First-principles data

When Hf3ZrO (space group R-3, #148) is calculated with DFT (r2SCAN), the mass density is 11.56 g/cm³, the formation energy with respect to competing phases is 22 meV atom⁻¹, the cohesive energy is 6.70 eV atom⁻¹ and the density of states at the Fermi energy is 0.39 per eV per atom.
When Lu7Y8RuO16(O2)8 (space group Cm, #8) is calculated with PBE0, the average volume per atom is 12.5 Å³/atom.
When Li2AgIn (space group F-43m, #216) is calculated with DFT (r2SCAN), the net magnetic moment μ is 0.00 Bohr magnetons per atom.
When ScZrCoSi2 (space group C2/m, #12) is calculated with DFT (r2SCAN) (remark: the magnetic order is undecided), the net magnetic moment μ is 0.10 Bohr magnetons per atom.
When Ta5Ni (space group C2/m, #12) is calculated with DFT (r2SCAN), the computed electronic band gap is 0.00 eV.
When CoIn3 (space group P42/mnm, #136) is calculated with r2SCAN+rVV10, the net magnetic moment μ is 0.00 Bohr magnetons per atom.
When La3AlC3 (space group P21/c) is calculated with DFT (r2SCAN), the mass density is 6.05 g/cm³, the formation energy with respect to competing phases is 182 meV atom⁻¹ and the cohesive energy is 5.65 eV atom⁻¹.
When Ga2Si2O7 (space group C2/c) is calculated with DFT (r2SCAN), the net magnetic moment μ is 0.00 Bohr magnetons per atom.
Measurements on Bi2Te3 (R-3m) find a formation enthalpy of -79.21 kJ/mol (powder, 298 K, EMF of concentration cells). When rhombohedral bismuth(III) telluride is calculated with r2SCAN+D4, the formation energy is -0.27 eV atom⁻¹.
When AgGaTeSe (space group I212121) is calculated with DD-r2SCANH with spin-orbit coupling, the difference between the lowest direct and fundamental band gaps (E_dir − Eg) in DD-r2SCANH is 0.00 eV.
We ran hybrid DFT (HSE06) on Ga2Al4O8(O2) (space group Pnnm) and found that its computed electronic band gap is 5.66 eV.
When the (103) surface of Mn4Al11 (space group P-1) is calculated with DFT (r2SCAN), the surface formation energy is 1.54 J/m^2.
We ran DFT (r2SCAN) on a (1 2 1)-oriented surface of sinhalite (MgAlBO4) and found that its surface formation energy is 1.63 J/m^2.
When the (1 1 1) MnFeB surface (space group Fmmm, #69) is calculated with DFT (r2SCAN), the vacuum work function is 4.01 eV.
We ran DFT (r2SCAN) on Mg3HgS4 (space group P-43m, #215) and found that its electronic part of the relative permittivity at the r²SCAN level is 4.62.
When the (31-1) surface of Au5ZnGa (space group Cm) (slab: large) is calculated with RPBE (remark: relaxed again to a b axis 8% longer than its try's), the ΔE_O (RPBE) is 0.842 eV, the ΔE_ads(OOH) at the RPBE level is 3.59 eV and the ΔE_O* − ΔE_OOH* from RPBE is -2.75 eV.
When CdZn4Se5 (space group I-4m2, #119) is calculated with DFT (r2SCAN), the formation energy is -0.82 eV atom⁻¹.
We ran r2SCAN+U on Gd2MoO6 (space group I41/acd, #142) and found that its incompressibility is 120 GPa.
In experiments on Nb4AlC3 (P63/mmc), the density is 6.97 g/cm³ (ceramic). When Nb4AlC3 MAX phase is calculated with DFT (PBEsol), the mass density is 7.09 g/cm³, the formation energy with respect to competing phases is 4 meV atom⁻¹ and the density of states at the Fermi energy is 0.27 per eV per atom.
When Zn5In2S8 (hexagonal) is measured, the band gap is 2.84 eV. When Zn5In2S8 (space group I-4m2) is calculated with hybrid DFT (HSE06), the computed electronic band gap is 2.64 eV.
In the lab, In (A6, I4/mmm) shows a density of 7.31 g/cm³ (298 K). In the lab, In (I4/mmm) shows a cohesive energy of 58 kcal/mol (298 K). When fcc indium is calculated with r2SCAN+rVV10, the mass density is 7.43 g/cm³, the cohesive energy is 2.65 eV atom⁻¹ and the density of states at the Fermi energy is 0.432 per eV per atom.
We ran r2SCAN+rVV10 on the (0 0 1) SnGeTe2 surface (space group Pm, #6) and found that its surface formation energy is 0.35 J/m^2.
We ran DFT (r2SCAN) on Mn3Al2Ge (space group C2/m, #12) and found that its incompressibility is 104 GPa.
Experimentally, Mg2B2O5 (P-1) has a volume of 9.57 Å³/atom (diffraction). We ran DFT (r2SCAN) on triclinic magnesium pyroborate and found that its average volume per atom is 9.5 Å³/atom.
We ran hybrid DFT (HSE06) on MnWO4 (space group P2/c) and found that its computed smallest direct gap is 3.26 eV and its computed Eg (with SOC) is 3.15 eV.
We ran DFT (r2SCAN) on NbGaSi (space group Fdd2, #43) and found that its mass density is 6.80 g/cm³, its formation energy with respect to competing phases is 96 meV atom⁻¹, its cohesive energy is 5.03 eV atom⁻¹ and its density of states at the Fermi energy is 0.30 per eV per atom.
Measurements on Si0.5Ge0.5 (alloy, amorphous) find an optical gap of 1.45 eV (film, hydrogenated a-Si,Ge:H, about 50 at.% Ge, glow discharge, Tauc plot). When zinc-blende GeSi is calculated with hybrid DFT (HSE06), the computed electronic band gap is 1.08 eV.
When Ba3In2(PO4)4 (space group P21/c, #14) is calculated with hybrid DFT (HSE06), the formation energy is -2.62 eV atom⁻¹.
We ran DFT (r2SCAN) on CaCu5 (space group P6/mmm, #191) (no spin) and found that its average volume per atom is 14.7 Å³/atom.
When In3AlO6 (space group R-3, #148) is calculated with G₀W₀@r2SCAN, the one-shot GW band gap is 3.88 eV.
When Ba4P3 (space group Pbam, #55) is calculated with r2SCAN+rVV10, the net magnetic moment μ is 0.00 Bohr magnetons per atom.
We ran r2SCAN+rVV10 on the (12-32) La2MgAl3 surface (space group R-3m, #166) and found that its vacuum work function is 3.30 eV.